Computed values

Calculations on MoAu5 [Cmmm] (on the lattice of MoRh5) with DFT-r2SCAN yield a net magnetization of 0.30 μB per atom.
Calculations on rhombohedral ErOF with DD-r2SCANH yield a net magnetization of 1.00 μB per atom.
With DFT-PBEsol, we obtain for trigonal Zr₂Nb₃CrN₆ [P3m1, no. 156] a net magnetization of 0.16 μB per atom.
Calculations on orthorhombic Li₃NpS₄ [Fmmm, no. 69] with N12 yield a net magnetization of 0.25 μB per atom.
Calculations on SrCuCrS3 [P21/m] (spins up-up-down-down) with DFT (LDA) yield a net magnetization of 0.00 μB per atom.
Calculations on Fe2Rh4InGa [P4/mmm] with DFT (LDA) yield a net magnetization of 1.02 μB per atom.
With TM, we obtain for tetragonal BaCuCrAs₂ [I4̄m2, no. 119] (spins parallel) a net magnetization of 0.60 μB per atom.
Calculations on CoNi5O8 [F-43m] with DFT-r2SCAN yield a net magnetization of 0.78 μB per atom.
Calculations on Cr4FeCoAl6 [Amm2] (on the lattice of FeRu4CoAl6) with DFT-PBEsol yield a net magnetization of 0.93 μB per atom.
Calculations on tetragonal WIr₂Co [I4/mmm, no. 139] (spins up-up-down-down) with DFT-PBEsol yield a net magnetization of 0.00 μB per atom.
Calculations on Ag2MnSiSe4 [I-4] with DFT-r2SCAN yield a net magnetization of 0.00 μB per atom.
With rev-vdW-DF2, we obtain for Pd2Co3In3 [P-62m] (on the lattice of Pd2Au3In3) a net magnetization of 0.62 μB per atom.
With DFT-PBEsol, we obtain for quaternary Heusler CrFeCoGe (-0.8% biaxial strain in the (001) plane) a net magnetization of 0.75 μB per atom. In experiments on unstrained CrFeCoGe (F-43m), the saturation moment per atom is 0.7625 μB (polycrystal, 1.8 K, VSM).
With DFT-r2SCAN, we obtain for tetragonal VSnO₄ [I4₁md, no. 109] (spins up-down-up-down) a net magnetization of 0.00 μB per atom.
Calculations on cubic LiLuNiGe [F4̄3m, no. 216] (on the lattice of LiLuNiSi) with DFT-r2SCAN yield a net magnetization of 0.00 μB per atom.
With DFT-PBEsol, we obtain for Rh5Co [P4/mmm] (-3% uniaxial strain along [001], other dimensions held) a net magnetization of 0.00 μB per atom.
Calculations on monoclinic Co₅Ir₂ [C2/m, no. 12] with BEEF-vdW yield a net magnetization of 0.99 μB per atom.
Calculations on tetragonal BaVO₂H [P4/mmm, no. 123] with PBEsol+SOC yield a net magnetization of 0.37 μB per atom.
With DFT-PBEsol, we obtain for rhombohedral Ni₂CoTaO₆ [R3, no. 146] a net magnetization of 0.40 μB per atom.
Calculations on rhombohedral NaHoS₂ [R3̄m, no. 166] with DFT-r2SCAN (remark: not the ground state) yield a net magnetization of 1.00 μB per atom.
With DFT-PBEsol, we obtain for tetragonal Fe₆GaCd [P4/mmm, no. 123] a net magnetization of 1.79 μB per atom.
Calculations on tetragonal Sr₂RhFeGe₂ [P4̄m2, no. 115] (on the lattice of Sr2RhFeSi2) with DFT-PBEsol yield a net magnetization of 0.19 μB per atom.
With TASK, we obtain for TiCo3B2 [P6/mmm] a net magnetization of 0.07 μB per atom.
Calculations on rhombohedral C₆H₁₈Cr₂N₁₂ [R3̄, no. 148] (at 1 GPa) with PBEsol+SOC yield a net magnetization of 0.16 μB per atom.
With DFT-PBEsol, we obtain for monoclinic CoPdNi₄ [C2/m, no. 12] a net magnetization of 0.77 μB per atom.
Calculations on hexagonal HoNi₃B₂ [P6/mmm, no. 191] with DFT-r2SCAN (remark: not the ground state) yield a net magnetization of 0.62 μB per atom.
Calculations on monoclinic NiVO₄ [C2/m, no. 12] with DFT-r2SCAN yield a net magnetization of 0.17 μB per atom.
Calculations on hexagonal NaFeH₃ [P6₃/mmc, no. 194] (spins up-up-down-down) with DFT (LDA) yield a net magnetization of 0.00 μB per atom.
Calculations on tetragonal V₂MnIr₉ [P4/mmm, no. 123] with DFT-HSE06 (remark: not the ground state) yield a net magnetization of 0.29 μB per atom.
Calculations on TaCo2 [Fd-3m] (+1.5% biaxial strain in the (001) plane) with AM05 yield a net magnetization of 0.21 μB per atom.
With DFT-PBEsol, we obtain for Sc2MnIr2NiAl2 [P-4m2] a net magnetization of 0.20 μB per atom.
With DFT-r2SCAN, we obtain for trigonal RbCuInF₆ [P3̄1c, no. 163] a net magnetization of 0.11 μB per atom.